DFT results

Within r²SCAN, InGa2As3 (Imm2) is found to have an atomic volume of 24.5 A^3/atom.
Within SevenNet-0 (machine-learned potential), a neutral missing lanthanum atom (v_{La}) (13-fold site) in La₈Te (No. 189) (27-atom cell, Te-rich growth conditions) is found to have a defect formation enthalpy ΔHf of 0.26 eV.
AlH₃ (No. 227) was studied in GGA-PBEsol, where its theoretical largest energy gap near the Fermi level equals 2.868 eV and its theoretical HOMO-LUMO energy gap ΔEHL equals 2.868 eV. Measurements on AlH3 (R-3c) find an optical gap of 3.72 eV (powder, UV-vis diffuse reflectance absorption edge).
The (0001) facet of A-type Sc₂O₃ (film thickness 11.1 Å) was studied in LDA, where its E_vac − E_CBM equals 3.64 eV.
Within GGA-PBEsol, the (11-20) surface of TlBiS2 (R-3m) (8.2 Å film) is found to have a mean NN distance of 2.688 angstrom, a slab thickness between the outermost nuclei of 6.455 angstrom and a minimum distance between any two atoms of 2.564 angstrom.
Within GGA-PBE, the (101̄1) facet of Ni₂Cu₃ (No. 166) (film thickness 8.6 Å) is found to have a theoretical bandgap energy of 0.00 eV.
Within GGA-PBEsol, the (110) facet of VMn₂Si (No. 225) (film thickness 7.9 Å) (remark: doubtful) is found to have a work function Φ of 4.85 eV.
The (110) facet of Fe₂RuPb (No. 225) (film thickness 4.3 Å) was studied in GGA-PBEsol, where its work function Φ equals 4.36 eV.